Calculated properties

[DFT-PBE] cubic rhenium trioxide (Pm-3m, cubic): minimum optical phonon frequency ω_min at the Γ point (imaginary modes negative) = 348.6 1/cm
[DFT-PBE] niobium iron carbide (NbFeC) (Pmma, orthorhombic): magnetic moment per atom = 0.00 Bohr magnetons per atom
[DFT-PBE] hcp cadmium (P63/mmc, hexagonal), -1% biaxial strain in the (0001) plane: mean atomic volume = 22.4 Å³/atom [expt.: unstrained Cd (P63/mmc): volume = 21.59 Å³/atom (diffraction)]
[GFN1-xTB (tight binding)] ordered Sn0.25Ge0.125Si0.625 (Cm, monoclinic), +2.4% uniaxial strain along [001]: mean atomic volume = 24.5 Å³/atom
[PET-OMAD-S (machine-learned potential)] YTlBr4 (Cmmm), +2.25% uniaxial strain along [001], other dimensions held: strain energy = 1.960 meV per atom, longitudinal stress in uniaxial tension (+) or compression (−) = 0.731 GPa
[mBJ] Sc3InN4 (Pm-3m), -1.6% biaxial strain in the (001) plane: directionally averaged hole effective mass (harmonic mean) = 0.586 m0
[rev-vdW-DF2] vanadium tungsten molybdenum oxide (V2WMoO8) (P-6m2, hexagonal): average DOS within approximately ±0.4 eV of the Fermi level = 0.273 states/eV per atom, spin polarization ratio near the Fermi energy = -27.37 %, maximum local spin moment = 0.518 μB
[DFT-PBEsol] Pt2Pd2GeSi (Cm, monoclinic), +2.4% uniaxial strain along [010], other dimensions held: average DOS within approximately ±0.4 eV of the Fermi level = 0.356 states/eV per atom, strain energy = 7.042 meV per atom, longitudinal stress in uniaxial tension (+) or compression (−) = 5.626 GPa
[rev-vdW-DF2] PbGeO2 (P4/nmm, tetragonal): mean atomic volume = 17.6 Å³/atom
[PBE+U] Eu2Os2PtGa10 intermetallic (P4/mbm, tetragonal): magnetic moment per atom = 0.00 Bohr magnetons per atom
[rigid-ion Morse (force field)] GeSi3O8 (P3), -0.8% uniaxial strain along [0001]: strain energy = 0.639 meV per atom, longitudinal stress in uniaxial tension (+) or compression (−) = -1.460 GPa
[DFT-PBE] lithium niobate (Pnma, orthorhombic): mean atomic volume = 10.7 Å³/atom [expt.: LiNbO3 (R3c): volume = 10.55 Å³/atom (diffraction)]
[DFT-PBE] BaAg2Se2 (I4/mmm): ρ_calc = 6.684 g/cm3, mean NN distance = 2.925 Å, unit cell dimension a = 4.236 Å, unit-cell edge length c = 14.15 Å, mean Ag-site bond distance (CN = 4) = 2.793 Å
[DFT-PBEsol] calcium titanate (P4mm, tetragonal) (remark: doubtful): low-frequency dielectric constant = 48.2 [expt.: CaTiO3 (Pnma): static permittivity = 170 (ceramic, at 2 GHz)]
[PET-MAD-S 1.6 (machine-learned potential)] Ag3SCl (R3): heat of formation = -0.32 eV atom⁻¹
[SevenNet-l3i5 (machine-learned potential)] Tl2SbBi (P-4m2, tetragonal): heat of formation = 0.16 eV atom⁻¹
[PET-OMat-S (machine-learned potential)] tetragonal iron disilicide, +0.75% uniaxial strain along [100]: mean atomic volume = 12.6 Å³/atom [expt.: unstrained FeSi2 (P4/mmm): volume = 12.47 Å³/atom (diffraction)]
[HSE06@PBE] Hf2GeSiO8 (C2, monoclinic): computed lowest direct bandgap = 6.274 eV
[DFT-PBE] HfV5CN5 (P3m1, trigonal), -3.6% biaxial strain in the (0001) plane: mean atomic volume = 9.0 Å³/atom
[DFT-PBEsol] barium lead zirconium oxide (BaPbZr2O6) (Pmm2, orthorhombic), +0.5% uniaxial strain along [010]: unit cell dimension a = 4.163 Å, cell parameter along the b axis = 8.367 Å, unit-cell edge length c = 4.195 Å, ρ_calc = 7.080 g/cm3, mean NN distance = 2.182 Å, smallest first-neighbour distance of barium = 2.871 Å
[r²SCAN+D3(BJ)] tungsten molybdenum sulfide (W2MoS6) (P3m1, trigonal), +3% biaxial strain in the (0001) plane, other dimensions held: mean NN distance = 2.427 Å, smallest first-neighbour distance of sulfur = 2.425 Å, maximum distance from S to its first-shell neighbors = 2.428 Å
[PBE+U] NaMnF3 (Pnma): maximum local spin moment = 4.660 μB
[rVV10] ordered W0.5Mo0.5 (Cmmm, orthorhombic), on the lattice of TaMo: average DOS within approximately ±0.2 eV of the Fermi level = 0.553 states/eV per atom, mean magnitude of the group velocity on the Fermi surface = 6.957 10⁵ m/s
[HSE06@PBE] ordered Ge0.5Si0.5S2 (I-4, tetragonal), +2% biaxial strain in the (001) plane: computed bandgap = 3.49 eV